We ran HSEsol on Pb substituting for Bi in a sheet of BiSbS3 (1 in 4) and found that its calculated maximum gap around the Fermi energy is 0.909 eV, its calculated energy gap between occupied and unoccupied states is 0.000 eV and its largest on-site spin moment is 0.095 Bohr magnetons.
When a neutral Va_{Ga} center in ScGaAlN₃ (Imm2) (30-atom supercell) is calculated with HSE06 (remark: doubtful: the moment doesn't fit the electron count, so bands are partly filled on this k-mesh), the calculated maximum gap around the Fermi energy is 2.159 eV, the calculated energy gap between occupied and unoccupied states is 0.000 eV, the cell spin magnetic moment is 2.494 Bohr magnetons and the largest on-site spin moment is 0.393 Bohr magnetons.
When a neutral Se-on-S antisite in W2SSe3 (P-6m2) (36-atom cell) is calculated with GFN1-xTB (tight binding), the calculated maximum gap around the Fermi energy is 1.170 eV and the calculated energy gap between occupied and unoccupied states is 1.170 eV.
We ran RPBE on a La_{Hg} center in cubic perovskite CsHgF₃ (Pm3̄m) (1 out of 7) and found that its calculated maximum gap around the Fermi energy is 1.138 eV and its calculated energy gap between occupied and unoccupied states is 0.000 eV.
When Al₂TaVO₈ (Cm) is calculated with HSE06+D3(BJ)-ATM, the calculated maximum gap around the Fermi energy is 3.726 eV and the calculated energy gap between occupied and unoccupied states is 3.726 eV.
We ran LDA on a neutral Oᵢ center in InGaO₃ (R3c) (40-atom supercell) and found that its calculated maximum gap around the Fermi energy is 1.447 eV and its calculated energy gap between occupied and unoccupied states is 1.447 eV. When undoped InGaO3 (β-Ga2O3 type, C2/m) is measured, the band gap is 3.3 eV (approximate).
We ran HSE06@PBE on a Hf_{Si} center (site 1 of 2) in ordered Ge₀.₅Si₂.₅N₄ (I4̄) (1 out of 10) and found that its calculated maximum gap around the Fermi energy is 4.700 eV and its calculated energy gap between occupied and unoccupied states is 4.700 eV.
We ran PBE on HgTeWO₆ (P4̄2₁m) and found that its calculated maximum gap around the Fermi energy is 2.295 eV and its calculated energy gap between occupied and unoccupied states is 2.295 eV.
When a Cu_{Mg} center in rutile-type MgH₂ (1 out of 16) is calculated with r2SCAN, the calculated maximum gap around the Fermi energy is 2.122 eV and the calculated energy gap between occupied and unoccupied states is 0.219 eV.
We ran HSEsol on a Ba_{K} center in KLiTe (P4/nmm) (1 out of 8) (remark: doubtful: the moment doesn't fit the electron count, so bands are partly filled on this k-mesh) and found that its calculated maximum gap around the Fermi energy is 3.100 eV, its calculated energy gap between occupied and unoccupied states is 0.000 eV, its cell spin magnetic moment is 0.750 Bohr magnetons and its largest on-site spin moment is 0.137 Bohr magnetons.
When a neutral Hᵢ center in Si₃Ge₂Sn (P3m1) (24-atom supercell, +1% in-plane biaxial strain, (0001)-oriented in the ordered crystal's frame) is calculated with r2SCAN, the calculated maximum gap around the Fermi energy is 0.335 eV and the calculated energy gap between occupied and unoccupied states is 0.000 eV.
When Cl substituting for S (site 1 of 3) in Cd5BeS3Se3 (P3m1) (1 in 12) is calculated with PBEsol, the calculated maximum gap around the Fermi energy is 0.443 eV and the calculated energy gap between occupied and unoccupied states is 0.000 eV.
We ran MS2 on a neutral Pb vacancy (next to 6 S) in Pb2SnS2Se (P3m1) (under +1% of biaxial strain in the (0001) plane, 24-atom cell) and found that its calculated maximum gap around the Fermi energy is 0.433 eV and its calculated energy gap between occupied and unoccupied states is 0.433 eV.
We ran HSE06@PBE on an O_{S} center in In₂S₃ (R3̄c) (1 out of 18) (remark: doubtful) and found that its calculated maximum gap around the Fermi energy is 0.997 eV and its calculated energy gap between occupied and unoccupied states is 0.997 eV. As measured, undoped In2S3 (β, I41/amd) has a band gap of 2.0 eV (direct).
When a W_{Nb} center in zircon-type BNbO₄ (1 out of 6) is calculated with PBE, the calculated maximum gap around the Fermi energy is 2.479 eV and the calculated energy gap between occupied and unoccupied states is 0.351 eV.
We ran PBE+D3(BJ) on Al4PAs3 (Amm2) and found that its calculated maximum gap around the Fermi energy is 1.307 eV and its calculated energy gap between occupied and unoccupied states is 1.307 eV.
When Al₄TeSe₂S (P3m1) is calculated with SCAN, the calculated maximum gap around the Fermi energy is 0.834 eV and the calculated energy gap between occupied and unoccupied states is 0.834 eV.
We ran HSE06@PBE on a Nb_{Hf} center (site 2 of 2) in Hf₂GeSiO₈ (I4̄) (1 out of 4) and found that its calculated maximum gap around the Fermi energy is 3.028 eV, its calculated energy gap between occupied and unoccupied states is 2.675 eV, its cell spin magnetic moment is 1 Bohr magnetons and its largest on-site spin moment is 0.747 Bohr magnetons.
When SiO₂ (P6₃22) is calculated with HSE06@PBE, the calculated maximum gap around the Fermi energy is 7.288 eV and the calculated energy gap between occupied and unoccupied states is 7.288 eV. Experimentally, SiO2 (amorphous, fused silica) has a band gap of 9.0 eV (298 K).
When a Ti_{Sc} center in ScTaO₄ (C2/c) (1 out of 4) is calculated with PBE, the calculated maximum gap around the Fermi energy is 3.115 eV and the calculated energy gap between occupied and unoccupied states is 0.204 eV.
We ran mBJ on AlInGaPSb₂ (P2₁) and found that its calculated maximum gap around the Fermi energy is 0.896 eV and its calculated energy gap between occupied and unoccupied states is 0.896 eV.
We ran PBEsol on a Sn_{Al} center in ordered In₀.₅Al₀.₅P (P4̄m2) (1 out of 8) and found that its calculated maximum gap around the Fermi energy is 1.295 eV and its calculated energy gap between occupied and unoccupied states is 0.000 eV. In the lab, In0.5Al0.5P (alloy, F-43m) shows a smallest direct gap of 2.61 eV (film, 6e+17 carriers per cm³, p-type cladding layer in laser structure, photoreflectance).
When SiGe5N8 (Pm) is calculated with PBE0@PBE, the calculated maximum gap around the Fermi energy is 4.798 eV and the calculated energy gap between occupied and unoccupied states is 4.798 eV.
We ran HSE06 on a neutral Va_{Al} center (next to 3 As and 1 P) in ordered AlAs₀.₅P₀.₅ (P3m1) (36-atom supercell) and found that its calculated maximum gap around the Fermi energy is 1.228 eV, its calculated energy gap between occupied and unoccupied states is 0.202 eV, its cell spin magnetic moment is 3 Bohr magnetons and its largest on-site spin moment is 0.294 Bohr magnetons.
When c-BP is calculated with HSE06@PBE, the calculated maximum gap around the Fermi energy is 2.079 eV and the calculated energy gap between occupied and unoccupied states is 2.079 eV. In experiments on it, the band gap is 2.0 eV (zinc blende).
When ordered Bi₂S₁.₅Te₁.₅ (P1) is calculated with LDA, the calculated maximum gap around the Fermi energy is 0.472 eV and the calculated energy gap between occupied and unoccupied states is 0.472 eV. As measured, Bi2S1.5Te1.5 (alloy, R-3m) has a band gap of 0.2 eV (ARPES at 10-80 K).
When InGa3N4 (P3m1) is calculated with PBE+D3(BJ), the calculated maximum gap around the Fermi energy is 0.794 eV and the calculated energy gap between occupied and unoccupied states is 0.794 eV. Experiment gives In0.25Ga0.75N (alloy, wurtzite, P63mc) a band gap of 2.71 eV (film, spectroscopic ellipsometry).
We ran HSE06@PBE on Mg3ZnO4 (Cmmm) and found that its calculated maximum gap around the Fermi energy is 5.327 eV and its calculated energy gap between occupied and unoccupied states is 5.327 eV.
When As₂Se₃ (C2/m) is calculated with PBE+D3 (remark: doubtful), the calculated maximum gap around the Fermi energy is 0.579 eV and the calculated energy gap between occupied and unoccupied states is 0.579 eV. As measured, As2Se3 (amorphous) has an optical gap of 1.76 eV (300 K, liquid quenched).
We ran PBE+D4 on a neutral Fᵢ center in 2H-CuAlO₂ (P6₃/mmc) (32-atom supercell) and found that its calculated maximum gap around the Fermi energy is 0.506 eV and its calculated energy gap between occupied and unoccupied states is 0.000 eV.
We ran RPBE+D3 on a neutral O interstitial in GeSiC2 (P63mc) (32-atom cell) and found that its calculated maximum gap around the Fermi energy is 1.828 eV and its calculated energy gap between occupied and unoccupied states is 1.828 eV.
We ran r2SCAN on Mg₃PAs (Pm) and found that its calculated maximum gap around the Fermi energy is 1.609 eV and its calculated energy gap between occupied and unoccupied states is 1.609 eV.